{"compound": "KMnSe2O8", "space_group": "P-1", "method": "r2SCAN meta-GGA", "magnetic moment per atom [μB per atom]": 0.33}
{"compound": "rhombohedral MnCdTe₂", "space_group": "R3m", "method": "r2SCAN meta-GGA", "remark": "not the ground state", "computed band-gap energy [eV]": 1.09, "experimental value": "MnCdTe2 (alloy, F-43m): band gap 2.2 eV (293 K, optical absorption edge)"}
{"compound": "Li2TaNbO6", "space_group": "R-3", "system": "+4.5% shear strain between [11-20] and [1-100]", "method": "DFT (PBE)", "remark": "doubtful", "harmonic mean of the directional hole effective masses [mₑ]": 1.706}
{"compound": "Ba2Li2CS", "space_group": "P-6m2", "method": "r2SCAN meta-GGA", "V/N [A^3/atom]": 21.9}
{"compound": "CsMg2V3O10", "space_group": "P4/mmm", "method": "PBE+U", "largest on-site spin moment [μB]": 0.000}
{"compound": "Cs2AgYBr6", "space_group": "P4/mmm", "method": "DFT (PBEsol)", "enthalpy of formation [eV atom⁻¹]": -1.67}
{"compound": "rutile MgF₂", "space_group": "P4₂/mnm", "system": "-3.6% biaxial strain in the (001) plane, other dimensions held", "method": "PET-OMAD-S+D3(BJ) (machine-learned potential)", "wavenumber of the lowest-lying optical phonon at the Brillouin zone centre (negative if imaginary) [cm⁻¹]": -72.86}
{"compound": "ZnSiN2", "space_group": "P-6m2", "method": "PBE+D4", "computed band-gap energy [eV]": 0.00}
{"compound": "tetragonal TaGe₂", "space_group": "I4/mmm", "system": "on the lattice of MoGe2", "method": "PET-OMAD-S (machine-learned potential)", "wavenumber of the lowest-lying optical phonon at the Brillouin zone centre (negative if imaginary) [cm⁻¹]": 194.0}
{"compound": "tetragonal AlSi₂TaO₈", "space_group": "I-4m2", "system": "on the lattice of ScSi2TaO8", "method": "DFT (PBE)", "harmonic mean of the directional hole effective masses [mₑ]": 2.289}
{"compound": "monoclinic Al₂In₃Sb₅", "space_group": "C2", "system": "on the lattice of Ga3Al2Sb5", "method": "r2SCAN meta-GGA", "average distance from each atom to its closest neighbor [Å]": 2.621, "average of the 4 shortest interatomic distances from the In site [Å]": 2.728}
{"compound": "InS", "system": "2D sheet, -1.5% uniaxial strain in its plane, at right angles to a shortest lattice vector", "method": "DFT (PBEsol)", "computed band-gap energy [eV]": 1.68}